## PtSBr2 (P21/m, #11)
rVV10 results
cell volume per atom: 25.4 Å³/atom

## LiSn2I5 (C2)
DFT (LDA) results
cell volume per atom: 35.0 Å³/atom

## NiSnSb (Pmn21)
DFT-r2SCAN results
cell volume per atom: 20.8 Å³/atom

## LaPtZn (P-6m2)
DFT-PBEsol results
cell volume per atom: 21.6 Å³/atom

## intermetallic Pd2Cu2Zn (I4/mmm, #139)
DFT-HSE06 results
cell volume per atom: 13.4 Å³/atom

## GeTe2 (Pbcn)
DFT-r2SCAN results
cell volume per atom: 31.1 Å³/atom

## ordered Ni2Ge0.5Si0.5 (P4mm, #99)
r²SCAN+rVV10 results
cell volume per atom: 11.6 Å³/atom

## InBr3 (indium bromide) (C2/m, #12)
SevenNet-l3i5+D3(BJ) (machine-learned potential) results
cell volume per atom: 31.5 Å³/atom
experimental value: volume = 30.33 Å³/atom (diffraction)

## YRu2Si2 (yttrium ruthenium silicide) (Fmmm, #69)
DFT-r2SCAN results
cell volume per atom: 16.5 Å³/atom

## A15 Mo3Sn (Pm-3n, #223), (110) biaxial strain, ε = +1.6%
DFT-HSE06 results
cell volume per atom: 16.6 Å³/atom

## Au3C (gold carbide) (R-3m, #166)
DFT-r2SCAN results
cell volume per atom: 19.3 Å³/atom

## Nb2Pd (P4/nmm)
DFT-r2SCAN results
cell volume per atom: 17.0 Å³/atom

## SrLaAl2Si2 (strontium lanthanum aluminum silicide) (P-3m1, #164)
DFT-PBEsol results
cell volume per atom: 23.2 Å³/atom

## Pb2IrRhN2 (lead iridium rhodium nitride) (Pmmm, #47)
DFT-HSE06 results
cell volume per atom: 18.7 Å³/atom

## intermetallic ScZrRuFe (F-43m, #216), (001) biaxial strain, ε = -0.75%
DFT-PBEsol results
cell volume per atom: 15.5 Å³/atom

## Fe2Si (P-3m1), +1% biaxial strain in the (0001) plane
HISS results
remark: doubtful
cell volume per atom: 12.1 Å³/atom